Simulation summary

Co2VGe in Fm-3m / hybrid DFT (HSE06) / theoretical electronic band gap: 0.00 eV
PtTiGe in P4/nmm, +2.25% biaxial (001) strain at constant perpendicular cell length / LDA (VWN) / theoretical electronic band gap: 0.00 eV
barium borophosphate (BaBPO5) in P3221 / mBEEF / E_form: -3.01 eV per atom
Pt3TeSe3S2 in Cm / optB86b-vdW / theoretical electronic band gap: 0.00 eV
FeMn in R-3m / PBEsol+SOC / net magnetic moment μ: 0.11 μB/atom
LiBrF6 in R-3m / rSCAN / harmonic mean of the directional hole effective masses: 4.166 m₀
Sc8AsP3Sb4 in I4/mmm / PBEsol+SOC / electronic DOS in a window of about ±0.4 eV centered on the Fermi energy: 0.171 states/eV per atom
GaIn3Se3S in Cm, +1% equibiaxial strain in (100) / r2SCAN+D3(BJ) / conduction-band effective mass: 0.13 m₀
La2PAs in P4/mmm / MACE-MPA-0 (machine-learned potential) / C44: 35.73 GPa / Poisson's ratio (Voigt–Reuss–Hill average): 0.222 / polycrystalline longitudinal elastic wave velocity vl: 4.750 km/s / polycrystalline transverse sound velocity: 2.840 km/s / elastic-constant Debye temperature TD: 305.4 K
Pd3Sc2Y in P4/mmm, +1.6% biaxial (001) strain at constant perpendicular cell length / LAK / electronic DOS in a window of about ±0.2 eV centered on the Fermi energy: 0.600 states/eV per atom
BiSnSc4Te2 in P2/m / MACE-MPA-0 (machine-learned potential) / bulk elastic modulus: 59 GPa
Au2Cu3Pd3 in Cmmm / hybrid DFT (HSE06) / electronic DOS in a window of about ±0.2 eV centered on the Fermi energy: 0.248 states/eV per atom
ZrIn2Cl6 in P-3m1, at the lattice parameters of In2TiCl6 / rev-vdW-DF2 / theoretical smallest valence-to-conduction band gap at the same k-point: 2.871 eV
CoLuC2 in P4/nmm / DFT-PBEsol / minimum optical phonon frequency ω_min at the Γ point (imaginary modes negative): 94.16 cm-1
B1 gallium mononitride / hybrid DFT (HSE06) / theoretical electronic band gap: 1.88 eV; vs experiment: GaN (wurtzite, P63mc): band gap 3.5 eV
IrCs4S4 in C2/m, uniaxially strained by +3% along [100] / hybrid DFT (HSE06) (remark: not the ground state) / first-shell Cs bond distance (max.): 4.108 Å / mean ε_trans: -1.398 %
SnTi8GeN4O2 in Imm2, -3.6% biaxial (001) strain at constant perpendicular cell length / DFT (r2SCAN) / average nearest-neighbor distance: 2.129 Å / shortest O nearest-neighbour distance: 2.168 Å / first-shell O bond distance (max.): 2.215 Å
Ge2H6Zn in P21/c / HSE06+D3 / V/N: 14.3 Å3/atom
HgAg2SiSe2Te2 in Cm, 58% unlike-species pairs, Cm ordering / DFT-PBEsol / total energy with respect to the Fmm2-ordered phase: -2.236 meV per atom
GaTi3N2 in P63/mmc / DFT-PBEsol / electronic DOS in a window of about ±0.4 eV centered on the Fermi energy: 0.472 states/eV per atom / G_VRH: 130.9 GPa / VRH Young's modulus: 321.0 GPa / C11: 363.8 GPa / C12: 88.82 GPa / C13: 129.8 GPa
Zn2Rh3Lu3Mg in Amm2 / SCAN+rVV10 / electronic DOS in a window of about ±0.2 eV centered on the Fermi energy: 0.469 states/eV per atom
CaFeSb2O6 in R3 / DFT (r2SCAN) / V/N: 13.8 Å3/atom
CdNa2SiSeS3 in Cmm2 / DFT (r2SCAN) / harmonic mean of the directional hole effective masses: 1.017 m₀ / total energy with respect to the Cm-ordered phase: 1.623 meV per atom
Cd3ZnS4 in P-43m / vdW-DF / V/N: 26.0 Å3/atom